First-principles data

formula  symmetry  system  experimental value  theory  remark  result
BaSrPt2As2  P-3m1  neutral Ba-on-Sr antisite defect (BaSr), supercell size: 24 atoms  -  PBEsol  doubtful  density of states within about 0.4 eV of the Fermi level 0.527 states/eV per atom
L12 MnNi3  -  -  -  PET-OMat-S (machine-learned potential)  -  formation energy -0.13 eV/atom
SnPbSe2  P4/mmm  -  -  PBEsol  -  density 7.381 g/cm³; mean distance to the nearest neighbour 3.007 Å; mean distance from Pb to its 6 nearest neighbours 3.008 Å; mean distance from Sn to its 6 nearest neighbours 3.008 Å
Mo4Se3Te5  Pm  -  -  rev-vdW-DF2  -  density of states within about 0.4 eV of the Fermi level 0.345 states/eV per atom
MnCo2Ni  Pmm2  -  -  SevenNet-0 (machine-learned potential)  -  shear modulus (Hill average) 53.43 GPa; Young's modulus (Hill average) 141.8 GPa; Poisson's ratio (Hill average) 0.327; longitudinal speed of sound in a polycrystal 4.860 km/s; transverse speed of sound in a polycrystal 2.463 km/s; elastic Debye temperature 370.6 K
Ga3Al3N5P  P3m1  neutral Ga monovacancy (VGa) (site 1 of 3), supercell size: 36 atoms  -  r²SCAN  -  density of states within about 0.4 eV of the Fermi level 0.218 states/eV per atom
WMoSe4  Pmma  sheet, 1L  bulk WMoSe4 (alloy, P63/mmc): smallest direct gap 1.56 eV (optical absorption at room temperature)  GLLB-SC  -  calculated smallest direct gap 2.123 eV
(0 1 0) Ag2S surface  Cmcm  13.9 Å thick film  bulk Ag2S (P21/c): band gap 1.0 eV (diffuse reflectance spectroscopy)  PBEsol  -  calculated smallest direct gap 1.073 eV
LiBeP  P4/nmm  -  a = 3.617, c = 6.032 Å (anti-PbFCl type), density 1.98 g/cm³ (anti-PbFCl type)  PBE  -  lattice constant a 3.605 Å; lattice constant c 5.994 Å; density 2.000 g/cm³; mean distance to the nearest neighbour 2.344 Å; shortest distance between two atoms 2.228 Å
Sc5InN6  C2/m  S substituting for N (SN) (next to 1 In and 5 Sc), 1 of 12 replaced  -  PET-OMAD-S (machine-learned potential)  -  substitution energy 1.18 eV
Zr3TiSe8  Pmm2  sheet, 2 ML  -  PBE+D3(BJ)  doubtful  ionization potential 5.73 eV
half-Heusler ZrPdSn  -  neutral O in an interstitial position (O_i), supercell size: 24 atoms  -  HSE06  -  calculated widest gap near the Fermi level 0.434 eV; calculated gap between filled and empty levels 0.434 eV
ε-FeSi  P213  (001) surface, 8.9 Å film  -  PBE  doubtful  surface energy 2.39 J/m2
Ga2AlAs3  Cm  neutral As monovacancy (VAs) (next to 1 Al and 3 Ga), supercell size: 30 atoms  -  rSCAN  -  calculated widest gap near the Fermi level 0.508 eV; calculated gap between filled and empty levels 0.000 eV
Ga3Te2Se  Cm  sheet, 2 layers  -  HSE06@PBE  doubtful  electron affinity 3.65 eV
TiNbRu4Al2  P4/mmm  Ga substituting for Al (GaAl) (site 1 of 2), 1 of 8 replaced  -  r²SCAN+rVV10  doubtful: it includes the strain energy of another functional's geometry  substitution energy 0.54 eV
(1 1 0) zinc-blende CdO surface  -  9.1 Å thick film  -  PBE  -  electron affinity 5.12 eV
Ga7P4Sb3  P1  Sn substituting for Sb (site 3 of 3), 1 in 6  -  PBE  -  calculated gap between filled and empty levels 0.000 eV
ZrMoN2  P-6  Pb substituting for Zr (3-fold site), 11.1% Pb  -  r²SCAN  -  lattice constant a 5.302 Å; lattice constant c 5.831 Å; mean distance from the doped site to its 3 nearest neighbours 2.357 Å; change in volume per atom 1.442 %
HfTi3O8  Pm  -  -  PBEsol  -  formation energy -3.11 eV/atom
MgCdZn2SeTe3  Pm  -  -  LDA  -  hole mass (harmonic mean over directions) 0.456 m_e
Pb4Sn2Se4TeS  Amm2  -  -  PBEsol  -  energy of mixing from Pb2SnSe2Te and Pb2SnSe2S in the I4mm structure 10.57 meV/atom
(0001) alpha-Ga2O3 surface  -  13.4 Å thick film  -  HSE06@PBE  -  ionization potential 8.23 eV
MgMnTe2  P-4m2  Ga substituting for Mg (GaMg), 1 of 8 replaced  -  MACE-MPA-0 (machine-learned potential)  -  substitution energy 1.26 eV